First-principles data

Calculations on a Ga substitutional on Si (next to 1 Si and 3 Sn) in ordered Si0.5Ge0.25Sn0.25 (#156) (1 out of 18) with DFT-LDA (remark: doubtful) yield a total spin moment ms of the cell of 0.431 μB and a highest spin magnetic moment among all atomic sites of 0.025 μB. With HSE, we obtain for PdK2Br4 (#123) a calculated VBM–CBM gap of 2.62 eV. Experimentally, it has an optical gap of 1.82 eV (single crystal, 8 K, optical absorption). Calculations on MoTaS3Te (#156) with r2SCAN+rVV10 (remark: doubtful) yield a density of states within about 0.4 eV of the Fermi energy of 0.365 states/eV per atom. With GGA-PBE, we obtain for a neutral vacancy on the P sublattice (site 2 of 3) in ordered InP0.5As0.5 (#8) (24-atom supercell, referenced to the pure elements) (remark: doubtful) a formation energy of 2.17 eV. Calculations on ordered CuTe0.5Se0.5 (#156) with PBE+D3(BJ) yield an average volume per atom of 22.0 Å³ per atom. Calculations on Ti2GeO6 (C2) with GGA-PBE yield an average volume per atom of 18.0 Å³ per atom. Calculations on the (100) Hf2CSi surface (#44) (film thickness 9.3 Å) with GGA-PBEsol yield a WF of 3.89 eV. Calculations on the (111) vacancy-ordered double perovskite TiRb2Cl6 surface (#225) (film thickness 17.7 Å) with PET-OMAD-S (machine-learned potential) yield a surface energy per unit area of 0.06 J m-2. Calculations on ordered Sc0.4In0.4Al0.2N (#160) with PET-OMat-S (machine-learned potential) yield a c44 of 101.9 GPa and a ν_VRH of 0.251. With GGA-PBEsol, we obtain for a (101) film of NiRuSi4 (≈13-Å-thick layer, film plane {111} in the underlying cubic frame) a WF of 5.04 eV. Calculations on the (010) IrTe2 surface (#12) (film thickness 4.0 Å) with GGA-PBEsol yield a mean nearest-neighbour distance of 2.526 Å, a film thickness t from the outermost nuclear positions of 2.941 Å and a shortest interatomic distance d_min of 2.520 Å. With HSE06@PBE, we obtain for a neutral interstitial O atom in MgGeN2 (#156) (biaxially strained by +1.6% in the (0001) plane (ordered-cell indices), supercell of 36 atoms) a calculated widest gap in the density of states around EF of 1.484 eV and a calculated HOMO-LUMO energy gap ΔEHL of 1.484 eV. Experimentally, MgGeN2 (Pna21) has a band gap of 4.28 eV (film, optical transmittance). With PBE0@PBE, we obtain for HfSiO4 (#65) a calculated minimum direct energy gap of 4.427 eV. With r²SCAN, we obtain for a sheet of CrOBr an IP of 6.03 eV. Calculations on NiPtFe2 (#47) with WC yield a density of states within about 0.2 eV of the Fermi energy of 0.603 states/eV per atom, a Fermi velocity averaged over the Fermi surface of 4.272 10⁵ m/s, a spin polarization around the Fermi energy of -46.34 % and a highest spin magnetic moment among all atomic sites of 2.780 μB. With PET-OMat-S (machine-learned potential), we obtain for TiAgGe (#189) a bulk modulus B0 of 110 GPa. With GFN1-xTB (tight binding), we obtain for In5P2As3 (Imm2) an average volume per atom of 27.4 Å³ per atom. Calculations on a C substitutional on N in zinc-blende InN (1 out of 16) with PET-MAD-S 1.6+D3(BJ) (machine-learned potential) yield a ΔE_sub of 3.11 eV. With DFT-LDA, we obtain for the (010) Ge2N2O surface (#36) (film thickness 11.7 Å) (remark: doubtful: it includes the strain energy of another functional's geometry) a surface energy per unit area of 1.76 J m-2. With DFT-LDA, we obtain for a neutral vacancy on the Te sublattice (site 1 of 6) in ordered Sb2Se1.5Te1.5 (#6) (40-atom supercell, referenced to the pure elements) (remark: doubtful: it includes the strain energy of another functional's geometry) a formation energy of 1.35 eV. Calculations on the (11-20) CuPt-ordered In0.5Ga0.5As surface (film thickness 6.3 Å) with HSEsol yield an E_vac − E_CBM of 4.47 eV. Calculations on orthorhombic ZnGeN2 (Pna21) with GGA-PBE yield a calculated minimum direct energy gap of 1.899 eV. In the lab, ZnGeN2 (Pna21) shows a band gap of 3.4 eV (vapor-liquid-solid grown, photoluminescence). Calculations on ordered HfGe0.5Si0.5O4 (#12) with RPBE yield an average volume per atom of 11.0 Å³ per atom. Calculations on SnInCuGeO6 (#146) with DFT-LDA (remark: doubtful: it includes the strain energy of another functional's geometry) yield a ΔHf of -1.65 eV atom⁻¹.